Q: What does GGA-PBE give for PbSi<sub>2</sub>Ge<sub>3</sub> (P3m1, trigonal) (+1.5% biaxial strain in the (0001) plane)?
A: The length of lattice vector a is 4.188 Å, the unit cell dimension c is 10.25 Å, the volumetric mass density is 5.131 g cm⁻³, the mean NN distance is 2.488 Å, the smallest first-neighbour distance of silicon is 2.417 Å and the distance from Si to its farthest first-shell neighbor is 2.530 Å.

Task: estimate the GGA-PBE result for Rb<sub>2</sub>PtS<sub>2</sub> (Immm, orthorhombic) (-3% biaxial strain in the (001) plane).
Answer: length of lattice vector a 3.578 Å, cell parameter along the b axis 7.154 Å, unit cell dimension c 10.19 Å, volumetric mass density 5.476 g cm⁻³, mean NN distance 2.763 Å and smallest first-neighbour distance of sulfur 2.367 Å
Measurements on Rb2PtS2 (Immm) find a = 3.64, b = 7.33, c = 9.87 Å (diffraction, on the paper's own axes).

Q: What does GGA-PBE give for Ni4SiGe3 (R3)?
A: The length of lattice vector a is 6.667 Å, the unit cell dimension c is 8.007 Å, the volumetric mass density is 7.770 g cm⁻³ and the mean NN distance is 2.410 Å.

Task: estimate the r²SCAN result for La<sub>2</sub>Ni<sub>2</sub>In (P4/mbm, tetragonal).
Answer: length of lattice vector a 7.626 Å, unit cell dimension c 3.868 Å, volumetric mass density 7.529 g cm⁻³, mean NN distance 2.799 Å, smallest first-neighbour distance of nickel 2.534 Å and distance from Ni to its farthest first-shell neighbor 3.052 Å
Experimentally, it has a = 7.645, c = 3.891 Å (tetragonal Mo2FeB2 type, single crystal, powder XRD).

Task: estimate the GGA-PBEsol result for ZrTi<sub>3</sub>Mo<sub>4</sub>Si<sub>8</sub> (C2, monoclinic) (-2.25% uniaxial strain along [100]).
Answer: length of lattice vector a 5.779 Å, cell parameter along the b axis 10.39 Å, unit cell dimension c 8.445 Å, volumetric mass density 5.881 g cm⁻³, mean NN distance 2.566 Å and smallest first-neighbour distance of molybdenum 2.535 Å

Q: What does GGA-PBEsol give for a sheet of WMoSTe3?
A: The length of lattice vector a is 3.407 Å, the cell parameter along the b axis is 5.875 Å, the mean NN distance is 2.549 Å and the geometric thickness (center to center of the outermost atoms) is 3.750 Å.

Task: estimate the PBE+D3(BJ) result for MoWS<sub>2</sub>Se<sub>2</sub> (P-6m2, hexagonal) (-0.75% biaxial strain in the (0001) plane).
Answer: length of lattice vector a 3.187 Å, unit cell dimension c 12.49 Å, volumetric mass density 7.588 g cm⁻³, mean NN distance 2.463 Å, smallest first-neighbour distance of molybdenum 2.511 Å and distance from Mo to its farthest first-shell neighbor 2.511 Å

Q: What does r²SCAN give for RuCuAl<sub>2</sub> (Cmme, orthorhombic) (-2.4% uniaxial strain along [100])?
A: The length of lattice vector a is 4.948 Å, the cell parameter along the b axis is 8.188 Å, the unit cell dimension c is 5.134 Å, the volumetric mass density is 6.979 g cm⁻³, the mean NN distance is 2.510 Å and the smallest first-neighbour distance of copper is 2.474 Å.